DFT results

When AlGaN$_{2}$ in P3m1, No. 156 is calculated with DFT (r2SCAN), the bulk modulus is 205 GPa.
We ran GW (G₀W₀@LDA) on Cu2O in Pn-3m and found that its computed energy gap is 1.30 eV. As measured, it has a band gap of 2.17 eV.
We ran DFT (PBEsol) on a neutral Hf-on-Nb antisite in HfNbC2 in P4/mmm (32-atom cell, from the pure elements) (remark: doubtful) and found that its defect formation energy is -0.72 eV.
We ran r2SCAN+D3(BJ) on a sheet of ZrSnTe4 and found that its work function is 5.44 eV.
We ran DFT (PBE) on a (11$\bar{2}$0)-oriented Cd$_{2}$MgTe$_{3}$ surface in P3m1, No. 156 (film thickness 4.7 Å) and found that its average distance from each atom to its closest neighbor is 2.769 Å, its film thickness t from the outermost nuclear positions is 2.870 Å and its smallest interatomic separation is 2.739 Å.
We ran DFT (PBE) on the neutral oxygen vacancy ($\mathrm{V_{O}}$) (next to 2 Zr) in SnZrBa$_{2}$O$_{6}$ in P4/mmm, No. 123 (30-atom simulation cell) and found that its computed largest E$_{g}$ near the Fermi energy is 2.704 eV and its computed E$_{gap}$ (HOMO-LUMO) is 0.000 eV. In experiments on undoped BaZr0.5Sn0.5O3 (alloy, Pm-3m), the band gap is 4.2 eV (UV-vis diffuse reflectance at room temperature).
We ran DFT (PBE) on a thin film exposing the (100) face of IrO$_{2}$ (iridium oxide) (about 11 Å thick, with selenium in place of the outermost oxygen) and found that its work function is 4.93 eV.
We ran PET-OMat-S (machine-learned potential) on Cu$_{4}$Ag$_{3}$Pt in R3m, No. 160 and found that its cell volume per atom is 14.6 Å3/atom.
When a (0001)-oriented In$_{3}$Ag$_{2}$ surface in P$\bar{3}$m1, No. 164 (film thickness 11.7 Å) is calculated with DFT-LDA (remark: doubtful: it includes the strain energy of another functional's geometry), the surface energy σ is 0.70 J/m2.
We ran DFT (PBE) on ZrC (zirconium carbide) in R3m, No. 160 and found that its cell parameter a is 3.305 Å, its cell length c is 17.06 Å, its crystallographic density D$_{x}$ is 6.375 g/cc, its average distance from each atom to its closest neighbor is 2.354 Å and its smallest interatomic separation is 2.322 Å. As measured, ZrC (cubic, NaCl-type, Fm-3m) has a density of 6.51 g/cm³ (X-ray density).
When Fe$_{2}$CaP$_{2}$ in I4/mmm, No. 139 is calculated with DFT-LDA, the density of electronic states g(E) within roughly 0.2 eV on either side of the Fermi level is 0.403 states/eV per atom.
When a (110)-oriented TlAgTiMg surface in F$\bar{4}$3m, No. 216 (film thickness 9.6 Å) is calculated with DFT (r2SCAN) (remark: doubtful), the DOS at E$_{F}$ is 0.679 states/eV per atom.